First-principles data

Compound  Space group  System  Method  Result  measured
GaIn2N3  I4/mmm  -  GGA-PBEsol  density 8.101 g/cm³; mean distance to the nearest neighbour 2.171 Å; lattice constant a 3.216 Å; lattice constant c 13.53 Å; mean distance from the In site to its 6 nearest neighbours 2.287 Å  -
AuK3O  Pm-3m  (001) plane strained biaxially by -1.5%  r2SCAN meta-GGA  density 3.933 g/cm³; mean distance to the nearest neighbour 2.799 Å; shortest distance from K to its first shell of neighbours 2.575 Å; longest distance from K to its first shell of neighbours 2.629 Å; strain normal to the (001) plane 0.553 %  -
HfTi2CN2  P3m1  -  GGA-PBEsol  density 8.473 g/cm³; mean distance to the nearest neighbour 2.151 Å; lattice constant a 3.082 Å; lattice constant c 7.488 Å; mean distance from the Ti site to its 6 nearest neighbours 2.146 Å  -
Ti2WTa  Fm-3m  -  GGA-PBEsol  density 11.86 g/cm³; mean distance to the nearest neighbour 2.757 Å; lattice constant a 6.366 Å; mean distance from the Ti site to its 8 nearest neighbours 2.757 Å  -
ordered Zr0.75Hf0.25  Pm-3m  -  GGA-PBEsol  density 8.506 g/cm³; mean distance to the nearest neighbour 3.148 Å; lattice constant a 4.453 Å; mean distance from the Hf site to its 12 nearest neighbours 3.148 Å  -
Al4Rh3Ir  Im-3m  -  GGA-PBEsol  density 9.577 g/cm³; mean distance to the nearest neighbour 2.578 Å; lattice constant a 5.955 Å; mean distance from Ir to its 8 nearest neighbours 2.578 Å; mean distance from Rh to its 8 nearest neighbours 2.578 Å  -
rutile MgF2  P42/mnm  -  GGA-PBEsol  density 3.135 g/cm³; mean distance to the nearest neighbour 1.991 Å; lattice constant a 4.641 Å; lattice constant c 3.064 Å; mean distance from the Mg site to its 6 nearest neighbours 1.999 Å  density 3.15 g/cm³ (sellaite, specific gravity), a = 4.621 Å (tetragonal)
ordered ZnS0.5Te0.5  P3m1  -  GGA-PBEsol  density 5.138 g/cm³; mean distance to the nearest neighbour 2.402 Å; lattice constant a 4.039 Å; lattice constant c 6.645 Å; mean distance from the Zn site to its 4 nearest neighbours 2.485 Å  -
Al3Cu  P4/mmm  -  GGA-PBEsol  density 4.076 g/cm³; mean distance to the nearest neighbour 2.634 Å; lattice constant a 2.775 Å; lattice constant c 7.643 Å; mean distance from the Cu site to its 12 nearest neighbours 2.650 Å  -
half-Heusler PdScSb  -  -  GGA-PBEsol  density 7.276 g/cm³; mean distance to the nearest neighbour 2.725 Å; lattice constant a 6.294 Å; mean distance from the Pd site to its 8 nearest neighbours 2.725 Å  -
4H-Ge  P63/mmc  initial space group P63/mmc  GGA-PBEsol  density 5.295 g/cm³; mean distance to the nearest neighbour 2.451 Å; lattice constant a 4.004 Å; lattice constant c 13.13 Å; shortest distance from Ge to another atom 2.448 Å  a = 3.99, c = 13.107 Å (4-layer polytype, powder X-ray diffraction refinement); Ge (fcc, Fd-3m): density 5.32 g/cm³ (293 K)
InCuS2  P3m1  -  GGA-PBEsol  density 5.329 g/cm³; mean distance to the nearest neighbour 2.327 Å; lattice constant a 3.751 Å; lattice constant c 6.202 Å; mean distance from the In site to its 6 nearest neighbours 2.654 Å  InCuS2 (chalcopyrite, I-42d): density 4.75 g/cm³